Simulation summary

| Crystal | Space group | Case | Functional | Volume [Å³ per atom] | lab value |
|---|---|---|---|---|---|
| zirconium aluminum carbide (Zr3AlC) | Pm-3m | - | MS2 | 18.3 | - |
| cristobalite-type BAsO4 | I-4 | -1.2% biaxial strain in the (110) plane | DFT-PBEsol | 11.4 | unstrained BAsO4 (I-4): volume = 11.26 Å³/atom (diffraction) |
| indium aluminum antimonide (In5Al2Sb7) | R3m | - | DFT-r2SCAN | 33.5 | - |
| Zn5Se2Te3 | I-4m2 | - | DFT-HSE06 | 26.6 | - |
| TaRh2Ga | I4/mmm | - | DFT-PBEsol | 14.5 | - |
| barium strontium tin nitride (BaSrSn2N4) | I-4 | uniaxially strained by +0.5% along [110] | DFT-r2SCAN | 17.8 | - |
| Al2SiS | I-42d | - | PET-OMAD-S (machine-learned potential) | 21.5 | - |
| Na2MgCl4 | Cmmm | - | DFT-PBEsol | 24.1 | - |
| Mg2Ge4S3Se3 | Cm | - | DFT-PBEsol | 20.1 | - |
| sodium silver gold oxide (Na6AgAuO2) | P-6m2 | - | DFT-PBEsol | 22.1 | - |
| barium silicide (BaSi2) | P4332 | - | DFT-PBEsol | 24.6 | BaSi2 (P-3m1): volume = 25.20 Å³/atom (diffraction) |
| Nowotny–Juza LiZnP | - | under 3 GPa | DFT-PBEsol | 14.6 | LiZnP (F-43m) at ambient pressure: volume = 16.08 Å³/atom (diffraction) |